r2SCAN gives PS4ScZr2 [R-3m, #166] a bulk modulus B_0 of 39 GPa.

r2SCAN predicts that GeO4Ra2 [Pnma, #62] has a magnetic moment of 0.00 μB per atom.

r2SCAN gives YHfPd6 [P63/mmc] a magnetic moment of 0.00 μB per atom.

r2SCAN+rVV10 gives the scandium vanadium telluride ScV2Te3 [P6322, #182] a magnetic moment of 0.34 μB per atom.

r2SCAN gives the titanium bismuth oxide Ti2BiO [Immm, #71] a V/N of 18.4 Å³/atom.

r2SCAN gives the (10-10) face of Ba8Au9Bi9 intermetallic [P63mc, #186] an E_vac − E_F of 4.12 eV.

the study of a defect (r2SCAN+rVV10, against HSE06's band edges) predicts that Zn_In in ClInSe [P21/c, #14] has an acceptor PL peak energy of 1.35 eV and a defect formation energy at mid-gap under the most favorable growth conditions of 0.57 eV.

HSE06 gives CdGeN2 [Pna21, #33] a calculated VBM–CBM gap of 2.24 eV.

r2SCAN gives the potassium magnesium molybdenum oxide K2MgMo3O8 [R3m, #160] a calculated density of 4.48 g/cc and a cohesive energy of 5.28 eV per atom.

r2SCAN gives the (110) face of barium zirconium titanium oxide Ba2Zr2TiO8 [Cm, #8] an E_surf of 1.10 J/m².

r2SCAN gives the lithium thorium zirconium nitride Li6ThZr2N6 [P-31m, #162] a calculated density of 5.41 g/cc and a cohesive energy of 4.94 eV per atom.

r2SCAN+rVV10 gives the lead yttrium fluoride PbY2F8 [C2/m, #12] a formation energy per atom of -4.00 eV per atom.

r2SCAN gives PbO2 [Pbca] a calculated density of 9.01 g/cc, an energy relative to competing phases of 51 meV atom⁻¹ and a cohesive energy of 3.75 eV per atom. Experimentally, PbO2 (P42/mnm) has a cohesive energy of 970.7 kJ/mol (298.15 K, atomisation enthalpy at 298 K). Experimentally, PbO2 (phase not stated) has a density of 9375 kg/m³ (tetragonal).

r2SCAN+U gives CrMn2O6Sb [P21/c, #14] a modulus of elasticity in shear of 94 GPa and a Young's modulus of elasticity of 243 GPa.

derived from HSE06, and from the study of doping limits (r2SCAN+rVV10, against HSE06's band edges) gives Ga2S2Se2Zn [C2, #5] a doping-limit window width of 0.89 eV.

r2SCAN+rVV10 gives the (01-12) face of As2CsPTh2 [P3m1, #156] an E_surf of 0.74 J/m².

r2SCAN+rVV10 predicts that As5NaSi4 [P21/m, #11] has a formation energy per atom of -0.14 eV per atom.

r2SCAN predicts that SrPdO3 [C2/c] has a magnetic moment of 0.00 μB per atom.

PBEsol gives Na7O6P [Cm, #8] a V/N of 14.1 Å³/atom.

r2SCAN gives the sodium mercury cadmium telluride Na2HgCd2Te4 [C2/c, #15] a magnetic moment of 0.00 μB per atom.

r2SCAN predicts that the vanadium nickel boride VNiB3 [Pmma, #51] has a bulk modulus B_0 of 287 GPa.

r2SCAN+rVV10 predicts that wurtzite HgS has a calculated VBM–CBM gap of 0.00 eV. As measured, HgS (cinnabar (alpha), P3121) has a band gap of 2.1 eV (direct).

HSE06 gives the cadmium hafnium oxide CdHfO3 [R-3, #148] a calculated minimum direct band gap of 4.72 eV, a calculated band gap including spin-orbit coupling of 4.54 eV, a calculated density of 8.54 g/cc and an energy relative to competing phases of 9 meV atom⁻¹.

HSE06 gives Cd3SiO4F2 [Cmc21] a V/N of 12.7 Å³/atom.

r2SCAN gives the zirconium oxide Zr2O3 [P-4m2, #115] a bulk modulus B_0 of 248 GPa.

r2SCAN gives Se2Si3TeZr3 [Cmm2, #35] a magnetic moment of 0.00 μB per atom.

r2SCAN predicts that the scandium titanium copper carbide Sc2Ti2Cu2C3 [P-3m1, #164] has a formation energy per atom of -0.53 eV per atom.

RPBE against the same mixture relaxed again predicts that the tantalum nitride Ta20N19 [R-3m, #166] (compare: mixture) has an energy above the competing-phase mixture (RPBE) of 56 meV atom⁻¹.

r2SCAN predicts that the lutetium germanide Lu5Ge3 [Pnma, #62] has a bulk modulus B_0 of 78 GPa.

r2SCAN predicts that BeO [P42/mnm] has a V/N of 7.1 Å³/atom. When it is measured, the volume is 6.97 Å³/atom (diffraction).

r2SCANh gives Cu16B15PS32 [P-4] a magnetic moment of 0.00 μB per atom.

r2SCAN, against HSE06's band edges predicts that H_i in lithium nitride Li3N [Pm-3m, #221] has a formation energy of H_i⁺ at the VBM of -0.95 eV.